{"formula": "TiP", "sg": "Fm-3m", "xc": "r²SCAN", "elastic constant C44 [GPa]": 65.92, "Poisson's ratio (Hill average)": 0.237, "longitudinal speed of sound in a polycrystal [km/s]": 7.901, "transverse speed of sound in a polycrystal [km/s]": 4.639, "elastic Debye temperature [K]": 614.5}
{"formula": "SbPbPO₆", "sg": "P312, #149", "xc": "MACE-MPA-0 (machine-learned potential)", "elastic constant C44 [GPa]": 38.18, "Poisson's ratio (Hill average)": 0.292, "longitudinal speed of sound in a polycrystal [km/s]": 5.279, "transverse speed of sound in a polycrystal [km/s]": 2.860, "elastic Debye temperature [K]": 400.3}
{"formula": "In2GaAlSe6", "sg": "P-6m2", "xc": "GGA-PBE", "remark": "doubtful", "elastic constant C44 [GPa]": 27.20, "Poisson's ratio (Hill average)": 0.350, "longitudinal speed of sound in a polycrystal [km/s]": 3.964, "transverse speed of sound in a polycrystal [km/s]": 1.904, "elastic Debye temperature [K]": 216.6}
{"formula": "In₃NP₂", "sg": "P3m1, #156", "xc": "GGA-PBEsol", "elastic constant C44 [GPa]": 28.02, "Poisson's ratio (Hill average)": 0.323, "Vickers hardness (empirical estimate) [GPa]": 4.677, "longitudinal speed of sound in a polycrystal [km/s]": 4.721, "transverse speed of sound in a polycrystal [km/s]": 2.415, "elastic Debye temperature [K]": 287.9}
{"formula": "Sb₂S₃", "sg": "R3̄m, #166", "xc": "LDA", "elastic constant C44 [GPa]": 39.71, "Poisson's ratio (Hill average)": 0.232}
{"formula": "ZrTaCSi", "sg": "R3m, #160", "xc": "MACE-MPA-0 (machine-learned potential)", "elastic constant C44 [GPa]": 44.66, "Poisson's ratio (Hill average)": 0.332, "longitudinal speed of sound in a polycrystal [km/s]": 4.758, "transverse speed of sound in a polycrystal [km/s]": 2.388, "elastic Debye temperature [K]": 323.1}
{"formula": "CdZnTe2", "sg": "P3m1", "xc": "PET-OMat-S+D3(BJ) (machine-learned potential)", "elastic constant C44 [GPa]": 12.76, "Poisson's ratio (Hill average)": 0.343, "longitudinal speed of sound in a polycrystal [km/s]": 3.321, "transverse speed of sound in a polycrystal [km/s]": 1.624, "elastic Debye temperature [K]": 172.2}
{"formula": "Ba₂ScBiO₆", "sg": "P4/mmm, #123", "xc": "MACE-MPA-0 (machine-learned potential)", "elastic constant C44 [GPa]": 57.81}
{"formula": "La₂YLuO₆", "sg": "P3m1, #156", "xc": "SevenNet-l3i5 (machine-learned potential)", "elastic constant C44 [GPa]": 59.46, "Poisson's ratio (Hill average)": 0.411, "longitudinal speed of sound in a polycrystal [km/s]": 4.724, "transverse speed of sound in a polycrystal [km/s]": 1.840, "elastic Debye temperature [K]": 252.1}
{"formula": "TiGe", "sg": "F4̄3m, #216", "xc": "RPBE", "remark": "doubtful: the cell is unstable against strain in DFT", "elastic constant C44 [GPa]": -4.89}
{"formula": "Sc₃GaAl₂N₆", "sg": "P3m1, #156", "xc": "PET-OMat-S (machine-learned potential)", "elastic constant C44 [GPa]": 63.37}
{"formula": "ScGa₂AlO₆", "sg": "R3, #146", "xc": "SevenNet-l3i5 (machine-learned potential)", "elastic constant C44 [GPa]": 75.57, "Poisson's ratio (Hill average)": 0.308, "longitudinal speed of sound in a polycrystal [km/s]": 7.787, "transverse speed of sound in a polycrystal [km/s]": 4.105, "elastic Debye temperature [K]": 629.6}
{"formula": "MgCd₂ZnTe₄", "sg": "P3m1, #156", "xc": "MACE-MPA-0+D3(BJ) (machine-learned potential)", "elastic constant C44 [GPa]": 10.02}
{"formula": "GaSbO₄", "sg": "P3₁21, #152", "xc": "MACE-MPA-0 (machine-learned potential)", "elastic constant C44 [GPa]": 15.21, "Poisson's ratio (Hill average)": 0.287, "longitudinal speed of sound in a polycrystal [km/s]": 3.062, "transverse speed of sound in a polycrystal [km/s]": 1.674, "elastic Debye temperature [K]": 220.1}
{"formula": "Mn2Ni3Zn", "sg": "P4/mmm", "xc": "MACE-MPA-0 (machine-learned potential)", "elastic constant C44 [GPa]": 112.1}
{"formula": "Hg4S3Se", "sg": "P3m1", "xc": "Stillinger-Weber (force field)", "elastic constant C44 [GPa]": 20.44, "Poisson's ratio (Hill average)": 0.341, "longitudinal speed of sound in a polycrystal [km/s]": 3.461, "transverse speed of sound in a polycrystal [km/s]": 1.699, "elastic Debye temperature [K]": 192.2}
{"formula": "Ru₃Si₂", "sg": "P6̄m2, #187", "xc": "PET-OMat-S (machine-learned potential)", "elastic constant C44 [GPa]": 0.67, "Poisson's ratio (Hill average)": 0.467}
{"formula": "Co₃Pt₄Sn₄", "sg": "P3m1, #156", "xc": "SevenNet-0 (machine-learned potential)", "elastic constant C44 [GPa]": 9.44, "Poisson's ratio (Hill average)": 0.471}
{"formula": "TaC", "sg": "P6̄m2, #187", "case": "at the lattice parameters of MoC", "xc": "MACE-MPA-0 (machine-learned potential)", "elastic constant C44 [GPa]": 108.7, "Poisson's ratio (Hill average)": 0.388, "longitudinal speed of sound in a polycrystal [km/s]": 6.919, "transverse speed of sound in a polycrystal [km/s]": 2.962, "elastic Debye temperature [K]": 458.3, "experimental value": "unstrained TaC (NaCl type, Fm-3m): Debye temperature = 459 K (298 K, diffraction, X-ray Debye-Waller factors); unstrained TaC (face centered cubic, Fm-3m): Poisson's ratio = 0.24"}
{"formula": "Pt", "xc": "GGA-PBEsol", "elastic constant C44 [GPa]": 77.22, "Poisson's ratio (Hill average)": 0.394, "longitudinal speed of sound in a polycrystal [km/s]": 4.191, "transverse speed of sound in a polycrystal [km/s]": 1.755, "elastic Debye temperature [K]": 239.5, "experimental value": "C44 = 76.5 GPa (fcc), Poisson's ratio = 0.39, longitudinal speed of sound = 3.96 km/s (298 K), transverse speed of sound = 1.747 km/s (cubic, 0 K), Debye temperature = 225 K (fcc, 298 K)"}
{"formula": "ThPd₂Ge₂", "sg": "I4/mmm, #139", "xc": "SevenNet-0 (machine-learned potential)", "elastic constant C44 [GPa]": 12.88, "Poisson's ratio (Hill average)": 0.427, "longitudinal speed of sound in a polycrystal [km/s]": 3.831, "transverse speed of sound in a polycrystal [km/s]": 1.369, "elastic Debye temperature [K]": 172.6}
{"formula": "Mg", "sg": "Fm-3m", "xc": "r²SCAN", "elastic constant C44 [GPa]": 29.71, "Poisson's ratio (Hill average)": 0.324, "longitudinal speed of sound in a polycrystal [km/s]": 5.825, "transverse speed of sound in a polycrystal [km/s]": 2.971, "elastic Debye temperature [K]": 350.9, "experimental value": "Mg (P63/mmc): Poisson's ratio = 0.29 (polycrystal, 295 K), longitudinal speed of sound = 5770 m/s (mean value), transverse speed of sound = 3.1 km/s (293 K), Debye temperature = 330 K (average value)"}
{"formula": "Ru₂Co₃Zn₅", "sg": "P6̄m2, #187", "xc": "SevenNet-0 (machine-learned potential)", "elastic constant C44 [GPa]": 9.55, "Poisson's ratio (Hill average)": 0.419, "longitudinal speed of sound in a polycrystal [km/s]": 3.908, "transverse speed of sound in a polycrystal [km/s]": 1.462, "elastic Debye temperature [K]": 208.1}
{"formula": "MgAg₆Zn", "sg": "P4/mmm, #123", "xc": "PET-OMAD-S (machine-learned potential)", "elastic constant C44 [GPa]": 51.51, "Poisson's ratio (Hill average)": 0.333, "longitudinal speed of sound in a polycrystal [km/s]": 4.017, "transverse speed of sound in a polycrystal [km/s]": 2.011, "elastic Debye temperature [K]": 264.4}
{"formula": "Ti5CN4", "sg": "I4/m", "xc": "MACE-MPA-0 (machine-learned potential)", "elastic constant C44 [GPa]": 179.3, "Poisson's ratio (Hill average)": 0.210, "longitudinal speed of sound in a polycrystal [km/s]": 10.03, "transverse speed of sound in a polycrystal [km/s]": 6.073, "elastic Debye temperature [K]": 940.4, "experimental value": "Ti5CN4 (alloy, Fm-3m): Poisson's ratio = 0.212 (298 K, sound velocity)"}
{"formula": "TiO₂", "sg": "P4₂/mnm, #136", "case": "at the lattice parameters of SnO₂", "xc": "PET-OMAD-S+D3(BJ) (machine-learned potential)", "elastic constant C44 [GPa]": 87.67, "Poisson's ratio (Hill average)": 0.185, "longitudinal speed of sound in a polycrystal [km/s]": 7.448, "transverse speed of sound in a polycrystal [km/s]": 4.628, "elastic Debye temperature [K]": 663.1, "experimental value": "unstrained TiO2 (P42/mnm): transverse speed of sound = 5.14 km/s (Voigt-Reuss-Hill average of measured elastic constants); unstrained TiO2 (rutile, P42/mnm): C44 = 124.43 GPa (single crystal, 298 K), Poisson's ratio = 0.29 (isotropic polycrystalline average), longitudinal speed of sound = 9.2 km/s (polycrystal), Debye temperature = 760 K"}
{"formula": "SrZnNF", "sg": "P4/nmm, #129", "xc": "SevenNet-0+D3(BJ) (machine-learned potential)", "elastic constant C44 [GPa]": 18.58, "Poisson's ratio (Hill average)": 0.315, "longitudinal speed of sound in a polycrystal [km/s]": 4.452, "transverse speed of sound in a polycrystal [km/s]": 2.315, "elastic Debye temperature [K]": 319.8}
{"formula": "Zn₂HfSiO₆", "sg": "R3, #146", "xc": "MACE-MPA-0 (machine-learned potential)", "elastic constant C44 [GPa]": 10.18, "Poisson's ratio (Hill average)": 0.396}
{"formula": "Ir₂TlPb₂", "sg": "P3̄m1, #164", "xc": "PET-OMat-S (machine-learned potential)", "elastic constant C44 [GPa]": 30.42}
{"formula": "Cr₂Nb₄C₃", "sg": "P3̄m1, #164", "xc": "PET-OMat-S (machine-learned potential)", "elastic constant C44 [GPa]": 58.75, "Poisson's ratio (Hill average)": 0.322, "longitudinal speed of sound in a polycrystal [km/s]": 6.542, "transverse speed of sound in a polycrystal [km/s]": 3.351, "elastic Debye temperature [K]": 476.4}
{"formula": "Hg₄SeTe₃", "sg": "R3m, #160", "xc": "PET-MAD-S 1.6+D3(BJ) (machine-learned potential)", "elastic constant C44 [GPa]": 7.92}
{"formula": "HgBe₂STe₂", "sg": "P3m1, #156", "xc": "GGA-PBE", "elastic constant C44 [GPa]": 19.83, "Poisson's ratio (Hill average)": 0.384}